Computed values

PBE predicts that orthorhombic ordered Hf$_{0.5}$Zr$_{0.25}$Ti$_{0.25}$N (space group Cmmm, no. 65) (under +1.8% shear between [001] and [010]) has a density of states within about 0.2 eV of the Fermi level of 0.370 states/eV per atom, an energy relative to the unstrained cell of 1.505 meV/atom and a shear stress of 2.359 GPa.
PBEsol gives hexagonal HfTaN$_2$ (hafnium tantalum nitride) (space group P$\bar{6}$m2, no. 187) a density of states within about 0.2 eV of the Fermi level of 0.314 states/eV per atom and a mean Fermi velocity of 5.055 10⁵ m/s.
rSCAN predicts that a sheet of SnReS4 has a density of states within about 0.2 eV of the Fermi level of 0.150 states/eV per atom.
PBEsol gives hexagonal ZrWN$_2$ (zirconium tungsten nitride) (space group P$\bar{6}$m2, no. 187) a density of states within about 0.2 eV of the Fermi level of 0.227 states/eV per atom and a mean Fermi velocity of 2.881 10⁵ m/s.
r2SCAN gives orthorhombic Mo$_3$ZrN$_2$ (molybdenum zirconium nitride) (space group Amm2, no. 38) (under an applied pressure of 15 GPa) a density of states within about 0.2 eV of the Fermi level of 0.545 states/eV per atom.
PBEsol predicts that tetragonal PbSiGe$_2$ (space group P$\bar{4}$m2, no. 115) (under biaxial strain of -1% in the (001) plane) has a density of states within about 0.2 eV of the Fermi level of 0.099 states/eV per atom, an energy relative to the unstrained cell of 1.590 meV/atom and a mean in-plane stress, positive in tension of -0.943 GPa.
PBE gives TaMoN (space group P4/nmm) a density of states within about 0.2 eV of the Fermi level of 0.251 states/eV per atom.
Experiment gives unstrained ErSb (Fm-3m) an ordered moment of 7 μB (powder, for Er, neutron diffraction). PBE gives rock-salt ErSb (under biaxial strain of +2% in the (111) plane) a density of states within about 0.2 eV of the Fermi level of 2.244 states/eV per atom, a mean Fermi velocity of 1.126 10⁵ m/s, a spin polarisation near the Fermi level of -78.79 %, a largest spin moment on one atom of 2.602 μB, an energy relative to the unstrained cell of -107.5 meV/atom and a mean in-plane stress, positive in tension of 1.097 GPa.
LDA predicts that La2Ag4CdGa (space group R-3m) has a density of states within about 0.2 eV of the Fermi level of 0.541 states/eV per atom.
AM05 predicts that SrMnO3 (space group Pm-3m) (remark: not the ground state; doubtful) has a density of states within about 0.2 eV of the Fermi level of 0.352 states/eV per atom and a spin polarisation near the Fermi level of 97.82 %.
r2SCAN predicts that orthorhombic intermetallic FeCoPdNi (space group Pmmm, no. 47) has a density of states within about 0.2 eV of the Fermi level of 0.586 states/eV per atom, a mean Fermi velocity of 3.936 10⁵ m/s, a spin polarisation near the Fermi level of -49.03 % and a largest spin moment on one atom of 3.354 μB.
WC gives trigonal WTi$_3$CN$_3$ (space group P3m1, no. 156) a density of states within about 0.2 eV of the Fermi level of 0.650 states/eV per atom.